First-principles data

bradleyite (Na3MgCO7P) | r²SCAN | average volume per atom 11.5 Å³ per atom; vs expt.: volume = 11.58 Å³/atom (300 K, diffraction)
rhombohedral Pu7GeCl12 [R-3, #148] | r2SCAN+U | average volume per atom 33.2 Å³ per atom